Calculated properties

CuAuSn8 in C222 was studied in GGA-PBEsol, where its calculated band gap equals 0.00 eV. Within GW (G0W0@PBE), YInN2 in R-3m (at 4.5 GPa) is found to have a calculated band gap of 2.55 eV. NbSnSe4 in P2/m was studied in PBE+rVV10L, where its calculated band gap equals 0.00 eV. Within HSE06, ZB GaAs is found to have a calculated band gap of 1.40 eV. Experimentally, it has a band gap of 1.43 eV (bulk). Within PBEsol+D3(BJ), MgHgSe2 in P-4m2 (on the lattice of CdHgSe2) is found to have a calculated band gap of 0.50 eV. Within HSE06@PBE, CaAl2HfO6 in P4/mmm is found to have a calculated band gap of 4.01 eV. Rb4CuBiBr3 in P-6m2 was studied in RPBE, where its calculated band gap equals 0.00 eV. ordered Cd0.5Hg0.5S in P3m1 (+1.6% biaxial strain in the (10-10) plane) was studied in HSE06@PBE, where its calculated band gap equals 1.04 eV. ordered GeSe0.5Te0.5 in Cm was studied in HSE06@PBE, where its calculated band gap equals 0.65 eV. A two-dimensional crystal of LaTe3 (on the lattice of ThTe3) was studied in GGA-PBEsol, where its calculated band gap equals 0.00 eV. Within r²SCAN, ordered Hf1.5Ti0.5NbN3 in C2/m (+3% uniaxial strain along [001]) is found to have a calculated band gap of 0.00 eV. Within LDA, ordered Ba0.5Ca0.5ZrO3 in P4/mmm is found to have a calculated band gap of 3.24 eV. Within GGA-PBE, Cs2AgGaBr6 in Fm-3m (on the lattice of Cs2AgInBr6) is found to have a calculated band gap of 0.15 eV. Within HSE06, WSe3 in Pm-3m is found to have a calculated band gap of 0.00 eV. Within GGA-PBE, ordered GeS0.5Se0.5 in Pmn2_1 (+2.4% biaxial strain in the (010) plane) is found to have a calculated band gap of 1.13 eV. Measurements on unstrained GeS0.5Se0.5 (alloy, Pnma) find a band gap of 1.38 eV (polarised absorption and photoreflectance). Within HSEsol, MgCd5S3Se3 in Pm is found to have a calculated band gap of 1.93 eV.